Ba2SiN2Cl2 (space group C2/m, no. 12) / r2SCAN+rVV10 / compression modulus: 37 GPa
WMo3S8 (space group Pm, no. 6) / r2SCAN+D3(BJ) / average volume per atom: 18 A^3/atom
CsCl-type AgLi (space group Pm-3m, no. 221) / GGA-PBE / compression modulus: 42 GPa
In4PAs3 (space group Pmm2, no. 25) / WC (remark: doubtful: it includes the strain energy of another functional's geometry) / heat of formation: -0.2 eV atom⁻¹
face-centered cubic titanium, at 2 GPa / MEAM (force field) / relative enthalpy ΔH vs. the P6/mmm polymorph: -96.54 meV atom⁻¹
LaGdW2N6 (space group Amm2, no. 38) / PBE+U / largest atomic spin magnetic moment: 6.850 Bohr magnetons
VFeIrGe (space group F-43m, no. 216) / SevenNet-l3i5 (machine-learned potential) (remark: not the ground state) / compression modulus: 197 GPa
Fe9NiPtPd (space group Pm, no. 6) / GGA-PBEsol / average distance from the Ni site to its 8 nearest neighbors: 2.458 Å
SnGe (space group P63mc, no. 186) / r²SCAN (remark: doubtful: it includes the strain energy of another functional's geometry) / heat of formation: 0.1 eV atom⁻¹
MoReS4 (space group C2/m, no. 12), uniaxial [001] strain of +1% / PBE+D3(BJ) / density of states within about 0.4 eV of the Fermi energy: 0.412 states/eV per atom / strain energy: 0.717 meV atom⁻¹ / uniaxial stress (tension positive): 1.452 GPa
PbRuO3Se (space group Amm2), on the lattice of PbRuO3S / GGA-PBEsol / avg. NN distance r_NN: 2.051 Å / average distance from the Se site to its 2 nearest neighbors: 2.373 Å
Zr3TiO8 (space group Amm2, no. 38), uniaxial [100] strain of -1% / optB88-vdW / theoretical smallest valence-to-conduction band gap at the same k-point: 2.789 eV
InSc2BN4 (space group Cm), on the lattice of InAl2BN4 / r²SCAN / theoretical band gap E_g: 1.4 eV
FePtLiNi (space group Pmmm, no. 47) / GGA-PBE / average volume per atom: 13 A^3/atom
TaNbN2 (space group Imm2, no. 44), uniaxial [001] strain of +1% / GGA-PBE / strain energy: 1.631 meV atom⁻¹ / uniaxial stress (tension positive): 5.158 GPa
InBAlN3 (space group P21, no. 4) / GGA-PBEsol / orientationally averaged effective hole mass (harmonic average): 0.945 m0
Na2CdSnS4 (space group I-42m, no. 121) / GGA-PBEsol / effective mass of electrons: 0.25 m0
AlGaAsP (space group Pmm2), +2.4% biaxial strain in the (010) plane, other dimensions held / r2SCAN+rVV10 / theoretical smallest valence-to-conduction band gap at the same k-point: 1.647 eV
barium aluminum tantalate (space group Fm-3m, no. 225), input cell with Fm-3m symmetry / MACE-MPA-0 (machine-learned potential) / average volume per atom: 13 A^3/atom
LiTaN2 (space group R-3m, no. 166) / mBJ (remark: doubtful) / orientationally averaged effective hole mass (harmonic average): 0.476 m0
Ba2SnTiO6 (space group Fm-3m, no. 225), at 3 GPa / GGA-PBEsol / compression modulus: 178 GPa
HgMg4S5 (space group R3m, no. 160) / GGA-PBEsol / heat of formation: -1.2 eV atom⁻¹
indium antimonide (space group Pmmn, no. 59), uniaxial [010] strain of -1% / PET-OMAD-S (machine-learned potential) / average volume per atom: 26 A^3/atom; vs experiment: unstrained InSb (F-43m): volume 33.98 Å³/atom (diffraction)
TaP4 (space group P4/mmm, no. 123) / r²SCAN / density of states within about 0.4 eV of the Fermi energy: 0.358 states/eV per atom
2H-SnS2 (space group P-3m1), +3% shear strain between [11-20] and [1-100] / GGA-PBEsol / theoretical band gap E_g: 1.0 eV; vs experiment: unstrained SnS2 (P-3m1): band gap 2.34 eV (indirect absorption edge at 5-300 K)
GeSi11 (space group C222, no. 21) / LDA (remark: doubtful: it includes the strain energy of another functional's geometry) / heat of formation: 0.2 eV atom⁻¹
cristobalite-type germania (space group P41212, no. 92), biaxially strained by -0.8% in the (001) plane / PET-MAD-S 1.6 (machine-learned potential) / strain energy: 0.254 meV atom⁻¹ / mean in-plane stress σ_∥ (positive = tensile): -0.348 GPa
niobium diselenide, 2D sheet / WC / E_vac − E_F: 4.9 eV
Sc2GeSb2Te7 (space group P-3m1) / LDA / average volume per atom: 29 A^3/atom
NaLaZr2O6 (space group Imm2, no. 44), uniaxial [010] strain of +2% / HSE06@PBE / theoretical band gap E_g: 5.7 eV
Cd2Zn3Se5 (space group R3m, no. 160) / SevenNet-l3i5+D3(BJ) (machine-learned potential) / heat of formation: -0.6 eV atom⁻¹
GeBiSb3Se7 (space group P3m1, no. 156) / LDA / heat of formation: -0.3 eV atom⁻¹